Computed values

Q: What does PBEsol give for InGaSSe (Pmn21) (+2% biaxial strain in the (001) plane, other dimensions held) (remark: doubtful: it relaxed to a cell whose proportions differ from the given one's by over 8%)?
A: The calculated smallest direct gap is 1.224 eV.

Q: What does HSE06 give for SnAg3Au3In5 (P3m1)?
A: The calculated band gap E_g is 0.00 eV.

Q: What does PET-OMat-S (machine-learned potential) give for EuZn (Pnma)?
A: The bulk elastic modulus is 28 GPa.

Task: estimate the GAM result for InAgOS (#14) (remark: doubtful: this method may have relaxed the cell to another structure than the given one).
Answer: E_onset (α = 10 μm⁻¹) 2.821 eV, 589 nm reflectivity 18.51 %, real part of the complex refractive index at 589 nm 2.486, k (589 nm) 0.226, real part of the complex refractive index at 193 nm 1.742 and k (193 nm) 1.302

Task: estimate the MACE-MPA-0 (machine-learned potential) result for Al5IrCo4 (#123).
Answer: G_VRH 115.1 GPa, Young's modulus (Voigt–Reuss–Hill average) 289.7 GPa, C11 330.5 GPa, C12 131.2 GPa, C13 142.8 GPa and C33 309.0 GPa

Experiment gives unstrained CuBS2 (I-42d) a band gap of 3.61 eV (powder, UV-Vis diffuse reflectance).
Q: What does r2SCAN give for CuBS2 (#122) (+0.8% biaxial strain in the (100) plane)?
A: The calculated smallest direct gap is 2.017 eV.

Task: estimate the LAK result for ZrAg2Rb2Se4 (#21) (at 2 GPa).
Answer: median of the energy distribution of optical transitions 5.634 eV

Q: What does r2SCAN give for MnPt (#123) (+3% biaxial strain in the (100) plane) (remark: doubtful: the run may have ended in a false, metastable or unconverged electronic or spin state)?
A: The density of states within about 0.4 eV of the Fermi energy is 0.356 states/eV per atom.